DFT results

At the PBE level, ordered Ga$_{0.5}$Al$_{0.5}$N in P3m1, no. 156 (-2% (0001) biaxial strain) shows a lowest ω$_{opt}$(Γ) (< 0 if imaginary) of 113.7 cm-1, a mean electronic dielectric constant ε$_∞$ of 5.120, an isotropically averaged refractive index n(λ → ∞) of 2.263 and a n$_e$ − n$_o$ of 0.062. In the lab, Ga0.5Al0.5N (alloy, P63mc) shows an electronic permittivity of 4.4 (film, in the basal plane, infrared ellipsometry).

According to r2SCAN, YPbPS in P4/mmm, no. 123 (+2.4% (001) biaxial strain, out-of-plane dimension fixed) has a mean density of states in a window of roughly ±0.2 eV centred on E$_F$ of 0.047 states/eV per atom, an elastic strain energy of 16.49 meV atom⁻¹ and an average in-plane stress (tensile positive) of 4.280 GPa.

According to SevenNet-l3i5 (machine-learned potential), ordered Mg$_{0.5}$Hg$_{0.5}$Te in R3m, no. 160 (remark: without LO-TO splitting) has a highest phonon wavenumber at q = 0 (without LO–TO splitting) of 227 cm-1.

According to LDA, Pb$_5$ZnS$_5$Se in P2, no. 3 (remark: doubtful) has an electron band mass of 0.27 mₑ.

At the r²SCAN+rVV10+SOC level, NbWMo2S8 in P-6m2 (at 1 GPa) shows a mean density of states in a window of roughly ±0.4 eV centred on E$_F$ of 0.181 states/eV per atom.

According to PBE+D3(BJ), AlBNSb in P-6m2, no. 187 has a C44 of 4.68 GPa and a Poisson's ratio from the Hill-averaged bulk and shear moduli of 0.304.

At the PBE level, MgGeSi$_2$O$_7$ in C2, no. 5 shows an electron band mass of 0.43 mₑ.

According to WC, a 2D form of Sc$_2$Pb$_2$S$_5$ has an ionization potential (IP) of 6.21 eV.

According to r2SCAN, B27 TiSi (+3.6% (001) biaxial strain, out-of-plane dimension fixed) has an average nearest-neighbor distance ⟨d$_{NN}$⟩ of 2.521 Å, a shortest Ti–neighbor distance in the first coordination shell of 2.595 Å and a longest Ti bond length in the first coordination shell of 2.804 Å.

According to rSCAN, InGa3Al2N6 in Cm (+2% uniaxial strain along [010]) has an electron band mass of 0.21 mₑ.

At the PBEsol level, GeSi$_2$N$_4$ in P2$_1$/m, no. 11 (uniaxial strain ε = +1% along [010]) shows a longest Ge bond length in the first coordination shell of 1.852 Å and an average transverse strain of -0.195 %.

At the RPBE level, Co$_2$AgSn in Fm-3m, no. 225 (remark: not the ground state) shows an atomic volume of 15.3 Å3/atom.

According to LDA, Sn$_2$Si$_4$C$_3$Ge$_3$ in P3m1, no. 156 (remark: doubtful: it includes the strain energy of another functional's geometry) has a ΔH$_f$ of 0.35 eV per atom.

At the PBEsol level, GdYH$_2$O$_4$ in Pm, no. 6 shows an atomic volume of 11.1 Å3/atom.

According to LAK, K$_2$Na$_2$H$_4$SeS$_3$ in Cm, no. 8 has a theoretical bandgap of 3.61 eV.

According to MS2, Sr2NbAuO6 (strontium niobium gold oxide) in #225 (remark: doubtful: it includes the strain energy of another functional's geometry) has a ΔH$_f$ of -2.08 eV per atom.